Simulation summary

CoInS2 (space group R-3m, #166) by MACE-MPA-0 (machine-learned potential) (remark: without LO-TO splitting) => top optical phonon 285 cm⁻¹
PbHfS3 (space group R-3) by PBEsol => volume 24 Å³ per atom [experimental value: PbHfS3 (Pnma): volume 23.40 Å³/atom (diffraction)]